First-principles data

rhombohedral SnK<sub>6</sub>Br<sub>8</sub> (space group R-3, No. 148) by r2SCAN+rVV10 → K-projected mean phonon frequency 106 1/cm, Sn-projected mean phonon frequency 89 1/cm, Br-projected mean phonon frequency 78 1/cm
InGaO3 (space group R-3), electrons by HSE06 + spin-orbit coupling → S (300 K, doping 1e+18 cm⁻³) -305 μV K⁻¹, S (300 K, doping 1e+19 cm⁻³) -129 μV K⁻¹, S (300 K, doping 1e+20 cm⁻³) -33 μV K⁻¹
rhombohedral ordered In<sub>0.25</sub>Al<sub>0.75</sub>BO<sub>3</sub> (space group R32, No. 155) by r²SCAN → max. phonon frequency 1465 1/cm, frequency of the uppermost LO branch as q → 0 1453 1/cm, average phonon frequency ⟨ω⟩ 589 1/cm, Debye temperature from the first moment of the phonon density of states 1130 K, max. phononic bandgap width 213 1/cm, zero-point energy correction 109.5 meV per atom
tetragonal PdRuHf<sub>2</sub>Sb<sub>2</sub> (space group I-42d, No. 122) by HSE06 + spin-orbit coupling → undoped electrical conductivity over relaxation time at 600 K 0.00016 ×10¹⁸ per Ω m s, undoped electrical conductivity over relaxation time at 900 K 0.011 ×10¹⁸ per Ω m s
calcite-type ScBO3 (space group R-3c) by r²SCAN → hole effective mass in the Fröhlich model 3.1 m_0, Fröhlich-model mass m* of conduction electrons 1.6 m_0
Y3Pd2Si3 (space group Cmcm) by r²SCAN → √⟨u²⟩ per Cartesian component for Y at 298 K 0.076 Å, √⟨u²⟩ per Cartesian component for Pd at 298 K 0.089 Å, √⟨u²⟩ per Cartesian component for Si at 298 K 0.081 Å
rhombohedral NiBa<sub>2</sub>TeO<sub>6</sub> (space group R-3m, No. 166) by r2SCAN+U → mean atomic volume 14 Å^3/atom [experiment: volume 13.87 Å³/atom (diffraction)]
Mg4ZnO5 (space group C2/m) by r²SCAN → F<sub>vib</sub> including zero-point energy at 50 K 70 meV per atom, F<sub>vib</sub> including zero-point energy at 100 K 69 meV per atom, F<sub>vib</sub> including zero-point energy at 200 K 64 meV per atom, F<sub>vib</sub> including zero-point energy at 298 K 51 meV per atom, F<sub>vib</sub> including zero-point energy at 600 K -22 meV per atom, F<sub>vib</sub> including zero-point energy at 1000 K -175 meV per atom
Ba2P7I (space group P21/m) by r2SCAN+rVV10 → F<sub>vib</sub> including zero-point energy at 50 K 40 meV per atom, F<sub>vib</sub> including zero-point energy at 100 K 35 meV per atom, F<sub>vib</sub> including zero-point energy at 200 K 16 meV per atom, F<sub>vib</sub> including zero-point energy at 298 K -13 meV per atom, F<sub>vib</sub> including zero-point energy at 600 K -142 meV per atom, F<sub>vib</sub> including zero-point energy at 1000 K -371 meV per atom
rhombohedral SnInRh<sub>3</sub>Se<sub>2</sub> (space group R-3m, No. 166) by HSE06 + spin-orbit coupling → thermoelectric power of the undoped crystal at 300 K -19 μV K⁻¹, thermoelectric power of the undoped crystal at 600 K -25 μV K⁻¹, thermoelectric power of the undoped crystal at 900 K -20 μV K⁻¹
rhombohedral Sr<sub>3</sub>VB<sub>3</sub>O<sub>9</sub> (space group R-3, No. 148), temperature: 600 K by r2SCAN+U → phonon thermal conductivity 1.5 W m-1 K-1, isotope-pure lattice thermal conductivity (LTC) 1.5 W m-1 K-1, phonon thermal conductivity κ<sub>ph</sub> in grains of size 100 nm 1.4 W m-1 K-1, lattice thermal diffusivity α<sub>L</sub> 0.48 mm²/s, constant-volume volumetric heat capacity ρc_v 3.04 MJ/(m³ K), heat-capacity-weighted mean anharmonic linewidth relative to frequency (%) 5.3
Ag2HgGeTe3S (space group Cm) by r2SCAN+rVV10 (remark: without LO-TO splitting) → highest phonon wavenumber at q = 0 (without LO–TO splitting) 360 1/cm
monoclinic TaSe<sub>3</sub> (space group P2<sub>1</sub>/m, No. 11), temperature: 600 K by r2SCAN+rVV10 → cubic-to-harmonic force ratio in percent at classical thermal displacements 20, 4ph percentage of the scattering rate of heat-carrying modes 6, tunnelling contribution as a percentage of thermal conductivity 5
BaPr₂CoS₅ (space group I4/mcm) by r²SCAN → u<sub>rms</sub>,∥c(Ba, 298 K) 0.109 Å, √⟨u_⊥c²⟩ of Ba at 298 K 0.112 Å, u<sub>rms</sub>,∥c(Pr, 298 K) 0.090 Å, √⟨u_⊥c²⟩ of Pr at 298 K 0.081 Å, u<sub>rms</sub>,∥c(Co, 298 K) 0.074 Å, √⟨u_⊥c²⟩ of Co at 298 K 0.096 Å
tetragonal CrCoSbO<sub>6</sub> (space group P4<sub>2</sub>nm, No. 102) by r2SCAN+U → √⟨u²⟩ per Cartesian component for Co at 298 K 0.049 Å, √⟨u²⟩ per Cartesian component for Cr at 298 K 0.052 Å, √⟨u²⟩ per Cartesian component for Sb at 298 K 0.050 Å, √⟨u²⟩ per Cartesian component for O at 298 K 0.067 Å
triclinic Tl<sub>2</sub>SiSe<sub>3</sub> (space group P-1, No. 2) by r2SCAN and r2SCAN+rVV10 → highest polar LO phonon frequency 468 1/cm
MgGa2Te4 (space group I-4), at 600 K by r2SCAN+rVV10 → a-axis κ<sub>ph</sub> within one 100 nm crystallite 1.2 W m-1 K-1, κ<sub>L</sub> ∥ b (within one 100 nm grain) 1.2 W m-1 K-1, c-axis lattice thermal conductivity of a single 100 nm grain 1.7 W m-1 K-1
α-Al<sub>2</sub>O<sub>3</sub> (space group R-3c, No. 167) by r²SCAN → thermal pressure coefficient along the a axis at 300 K 4.2 MPa/K, thermal pressure slope ∂P<sub>th</sub>/∂T along b at 300 K 4.2 MPa/K, thermal pressure coefficient along the c axis at 300 K 4.3 MPa/K
hexagonal Gd<sub>3</sub>Se<sub>4</sub>O<sub>12</sub>F (space group P6<sub>3</sub>mc, No. 186) by r²SCAN → mean atomic volume 16 Å^3/atom
monoclinic Li<sub>5</sub>SbO<sub>5</sub> (space group C2/m, No. 12) by r²SCAN → α<sub>e</sub> 2.38, E<sub>b</sub> (electron polaron) 191 meV, electron polaron mass 0.89 m_0, hole Fröhlich parameter α<sub>h</sub> 4.55, polaron binding energy for holes 378 meV, mean energy of the longitudinal polar phonons 77 meV
monoclinic SnPdSe<sub>3</sub> (space group C2/m, No. 12) by r2SCAN+rVV10 (remark: without LO-TO splitting) → highest phonon wavenumber at q = 0 (without LO–TO splitting) 264 1/cm
orthorhombic Li<sub>4</sub>ZnN<sub>6</sub>H<sub>12</sub> (space group C222<sub>1</sub>, No. 20) by r²SCAN (remark: without LO-TO splitting) → highest phonon wavenumber at q = 0 (without LO–TO splitting) 3509 1/cm
hexagonal Ca<sub>3</sub>Sr<sub>3</sub>As<sub>4</sub>P<sub>2</sub> (space group P-62m, No. 189), temperature: 600 K by r2SCAN+rVV10 → a-axis lattice thermal conductivity 1.7 W m-1 K-1, κ<sub>lat</sub> (b axis) 1.7 W m-1 K-1, κ<sub>ph</sub> ∥ c 1.8 W m-1 K-1
monoclinic InSb<sub>2</sub>Se (space group C2/m, No. 12) by HSE06 + spin-orbit coupling → undoped σ/τ along the least conducting axis at 300 K 0.029 ×10¹⁸ per Ω m s, undoped σ/τ along the least conducting axis at 600 K 0.35 ×10¹⁸ per Ω m s, undoped σ/τ along the least conducting axis at 900 K 1.0 ×10¹⁸ per Ω m s